* Hf4SnPbAs6 (I-42m), +0.8% biaxial strain in the (100) plane: DFT-PBEsol lowest q = 0 optical phonon frequency ν$_{opt}$ (minus sign if imaginary) 42.48 cm⁻¹
* cubic LiAsF$_6$ (Fm$\bar{3}$m), fixed LiPF$_6$ cell: DFT-PBEsol (remark: without LO-TO splitting) highest-frequency Γ mode without LO–TO splitting 715 cm⁻¹ [observed: unstrained LiAsF6 (R-3): highest zone-centre phonon = 712 cm⁻¹ (powder, infrared absorption)]
* tetragonal BaMg$_4$Ga$_2$Al intermetallic (P4/mmm): DFT-HSE06 lowest q = 0 optical phonon frequency ν$_{opt}$ (minus sign if imaginary) 83.70 cm⁻¹
* hexagonal La$_2$Ni$_2$GaAs (lanthanum nickel gallium arsenide) (P$\bar{6}$m2): DFT-HSE06 average volume per atom 21.1 A^3/atom
* monoclinic AlGa$_3$S$_2$Se$_4$ (Cm): DFT-PBEsol conduction-band effective mass 0.22 m₀
* cubic SrSiF$_6$ (Fm$\bar{3}$m), fixed SrTiF$_6$ cell: DFT-PBEsol (remark: without LO-TO splitting) highest-frequency Γ mode without LO–TO splitting 641 cm⁻¹
* monoclinic Cd$_3$Hg$_3$Se$_2$Te$_4$ (Cm), under uniaxial strain of +2.4% in the [010] direction, other dimensions fixed: DFT-r2SCAN lowest q = 0 optical phonon frequency ν$_{opt}$ (minus sign if imaginary) 19.48 cm⁻¹
* rhombohedral CdAlSbS (R3m): DFT-HSE06 average volume per atom 27.3 A^3/atom
* Hg3ZnS2Te2 (Amm2): DFT (LDA) Debye temperature (elastic) 157.9 K
* Mg2Zn2S3Te (P3m1): DFT (LDA) average volume per atom 22.2 A^3/atom
* orthorhombic Mg$_2$OS (Pmmn), (001) plane strained biaxially by -0.8%: DFT-PBEsol strain energy per atom 1.347 meV/atom, mean in-plane stress σ$_∥$ (positive = tensile) -1.694 GPa
* B2 FeSi, +2% equibiaxial strain in (110), other strain components zero: DFT-HSE06 strain energy per atom 15.49 meV/atom, mean in-plane stress σ$_∥$ (positive = tensile) 11.69 GPa
* monoclinic HgZn$_4$SeTe$_4$ (Cm), (001) plane strained biaxially by -0.75%: DSH calculated VBM–CBM gap 1.59 eV
* monoclinic Ni$_3$Sn$_4$ intermetallic (C2/m), pressure: 5 GPa: DFT-PBEsol average DOS within approximately ±0.2 eV of the Fermi level 0.388 states/eV per atom
* trigonal SrNi$_2$F$_6$ (strontium nickel fluoride) (P$\bar{3}$1m): r²SCAN+rVV10 average volume per atom 13.6 A^3/atom
* Sr6ZrO8 (Fm-3m), +4.5% uniaxial strain along [111]: DFT-r2SCAN ε(0) 15.4
* rhombohedral CaCO$_3$ (R32): DFT-HSE06 density 2.636 g/cm^3, mean distance to the closest neighbouring atom 1.504 Å, unit-cell edge length a 4.954 Å, lattice parameter c 8.901 Å, average distance from the Ca site to its 6 nearest neighbors 2.381 Å [observed: CaCO3 (calcite, R-3c): density = 2.71 g/cm³ (at STP)]
* triclinic Sn$_7$PbO$_{12}$ (tin lead oxide) (P1): r²SCAN+rVV10 conduction-band effective mass 0.95 m₀
* tetragonal Sc$_3$Cu$_2$Zn intermetallic (P4/mmm), +1% axial strain in the [110] direction: MACE-MPA-0 (machine-learned potential) average volume per atom 17.8 A^3/atom
* tetragonal AgGa$_2$BiSe$_2$ (silver gallium bismuth selenide) (I$\bar{4}$m2): PET-MAD-S 1.6 (machine-learned potential) (remark: without LO-TO splitting) highest-frequency Γ mode without LO–TO splitting 227 cm⁻¹
* tetragonal HfAu$_2$ intermetallic (I4/mmm): TPSS (remark: doubtful: it includes the strain energy of another functional's geometry) formation energy -0.57 eV atom⁻¹
* rhombohedral Al$_7$P$_4$As$_3$ (R3): DFT-r2SCAN hole conductivity effective mass (directional harmonic mean) 0.327 m₀, maximum phonon frequency at Γ (simulation cell) 429.9 cm⁻¹
* monoclinic SnGeSe$_4$ (C2/m), (100) plane strained biaxially by -0.75%: HSE06+D3(BJ) calculated VBM–CBM gap 0.76 eV
* monoclinic Ga$_4$PN$_2$Sb (Pm): HISS calculated VBM–CBM gap 0.00 eV